DFT results

anticotunnite Li2O, (001) surface plane, 11.7 Å slab
functional: WC
calculated direct band gap: 2.783 eV

Sr4Sb2O in I4mm
functional: HSE06
calculated direct band gap: 1.730 eV

GaAuZr in F-43m
functional: HISS+SOC
calculated direct band gap: 1.128 eV

BiScO3 in Pnma, (100) surface plane, 11.7 Å slab
functional: HSE06
calculated direct band gap: 3.601 eV

FeP4, (110)-oriented film, ~9 Å thick, outermost P replaced by As
functional: HSE12
calculated direct band gap: 2.007 eV

Al5As2Sb3 in R3m, (11-20) surface plane, 4.2 Å slab
functional: HISS
calculated direct band gap: 2.603 eV

Ag2NaCl3 in I4/mmm, (100) surface plane, 5.8 Å slab
functional: PBEsol
calculated direct band gap: 1.501 eV

NbNa3Se4 in I-43m, (001) surface plane, 18.4 Å slab
functional: MS2
calculated direct band gap: 1.623 eV

CsKC2 in Pnma, (010) surface, 14.6 Å film
functional: HISS
calculated direct band gap: 3.890 eV

SnSTe in Imma, (110) surface plane, 5.5 Å slab
functional: PBEsol
calculated direct band gap: 0.536 eV

Ca2MoN3 in P-1
functional: HSE06
calculated direct band gap: 1.976 eV

SnGeSeTe in R3m, (010) surface, 10.4 Å film
functional: r2SCAN
calculated direct band gap: 0.620 eV

Y2Ge3N4O3, (100)-oriented film, thickness: approx. 8 Å, indexing: ordered cell, substitution: Sb for outermost N
functional: HSE03
calculated direct band gap: 0.639 eV

V2O5 in C2/m, isolated sheet, thickness 1 layer
functional: HSE06+D3
calculated direct band gap: 3.784 eV
observed: bulk V2O5 (Pmmn): smallest direct gap 2.3 eV (powder, diffuse reflectance)

SnCs2Cl4Br2 in I4/mmm, (100) surface plane, 11.3 Å slab
functional: HSEsol
calculated direct band gap: 3.558 eV

Ba2MgP2 in Cmc21, (100) surface, 8.9 Å film
functional: HSE06
calculated direct band gap: 1.201 eV

Na4TlI5 in Immm, (010) surface, 13.2 Å film
functional: HSEsol
calculated direct band gap: 4.185 eV

BiNa2Fr in Pmmn, (010) surface plane, 7.6 Å slab
functional: PBEsol
calculated direct band gap: 0.227 eV

P4N6O in Pnnm, (010) surface plane, 10.3 Å slab
functional: HSE06
calculated direct band gap: 4.028 eV

KAl2NbO6 in C2/c
functional: HISS+SOC
calculated direct band gap: 6.636 eV

Ga2AlLi3O6 in Cm, (010) surface plane, 9.2 Å slab
functional: HSE12
calculated direct band gap: 4.052 eV

TiSiO4 in P-42_1m, (100) surface plane, 8.7 Å slab
functional: HSE12
calculated direct band gap: 4.441 eV

Sn2CaTe3 in P-3m1
functional: PBEsol
calculated direct band gap: 0.487 eV

Bi2Mg3, (0001)-oriented film, ~14 Å thick, outermost Bi replaced by As
functional: BEEF-vdW
calculated direct band gap: 0.431 eV